Calculated properties

Formula & Space group & System & Theory & Remark & Mean atomic volume [Å³ per atom] & measured \\
\hline
AlRh₂W & No. 123 & (100) biaxial strain, ε = -2% & SCAN & - & 13 & - \\
Ca3GeO & Imma & +2.25% uniaxial strain along [010] & HSE06 & - & 21 & unstrained Ca3GeO (Pm-3m): volume 21.14 Å³/atom (diffraction) \\
Mo₃WNb₃ & No. 42 & -0.75% uniaxial strain parallel to [010] & MACE-MPA-0 (machine-learned potential) & - & 17 & - \\
CdLi₂SiTe₄ & No. 121 & - & PBEsol+D3(BJ) & - & 29 & - \\
Ir₄RuCr₄ & No. 44 & - & HSE06 & - & 13 & - \\
CrS₂ & No. 227 & - & rev-vdW-DF2 & - & 17 & - \\
LaFe2Si2N & Cmmm & - & PBEsol & not the ground state & 14 & - \\
Sc3MnPd4 & P4/mmm & - & PBEsol & - & 17 & - \\
C₁₄H₁₆Cl₂N₂O₆ & No. 2 & under an applied pressure of 8 GPa & rVV10 & - & 7 & C14H16Cl2N2O6 (P-1) at ambient pressure: volume 9.91 Å³/atom (180 K, diffraction) \\
Ta₂PbK₂O₇ & No. 139 & - & HSE06 & - & 15 & - \\
Ca2Ag7AuP4 & Pm & -2.4% biaxial strain in the (001) plane & PBEsol & - & 18 & - \\
TlY₂RbSe₄ & No. 187 & (112̄0) biaxial strain, ε = -1% & HSE06 & - & 29 & - \\
Hf₂NbO₆ & No. 136 & - & PBEsol & - & 12 & - \\
Co4Ni3Cu & P2/m & - & SevenNet-l3i5 (machine-learned potential) & - & 11 & - \\
Ga7P4Sb3 & R3m & -0.75% biaxial strain in the (11-20) plane & r2SCAN & - & 24 & - \\
ZrHfSiO₆ & No. 107 & - & MACE-MPA-0 (machine-learned potential) & - & 10 & - \\
B₄P₂AsSb & No. 156 & - & PET-OMAD-S (machine-learned potential) & - & 14 & - \\
NbFeBiSrO₆ & No. 146 & (0001) biaxial strain, ε = -2.25% & PBEsol & - & 12 & - \\
Sr4Cr2C & I41/amd & - & r2SCAN & not the ground state & 34 & - \\
Ga2AlAs3 & Cmc21 & - & r2SCAN & - & 23 & - \\
Pt₅ScAs & No. 123 & - & PET-OMat-S (machine-learned potential) & - & 17 & - \\
Sn₆AuNi & No. 148 & - & HSE06 & - & 24 & - \\
Co₃WSi₅ & No. 119 & (001) biaxial strain, ε = +0.8% & HSE06 & - & 13 & - \\
TiPdCuIn & F-43m & - & LAK & - & 17 & - \\
Ga3AlBSb5 & R3m & - & r2SCAN+SOC & - & 27 & - \\
InCuTiCl6 & P312 & +0.75% biaxial strain in the (0001) plane & PBEsol & - & 25 & - \\
Ga₂Fe₅Ge & No. 139 & - & PBEsol & - & 11 & - \\
rhombohedral BaBiO3 & R-3 & -2% uniaxial strain along [0001] & HSE06 & - & 16 & unstrained BaBiO3 (R-3): volume 16.52 Å³/atom (diffraction) \\
Ni₂CuIO₆ & No. 146 & - & r2SCAN & doubtful & 11 & - \\
rock-salt USb & - & - & optB86b-vdW & - & 29 & volume 29.45 Å³/atom (diffraction) \\
NbMoSi & Pnma & at 15 GPa & r2SCAN & - & 15 & - \\
C₂₄H₁₆N₂ & No. 14 & - & r2SCAN+D3(BJ) & - & 9 & volume 9.37 Å³/atom (113 K, diffraction) \\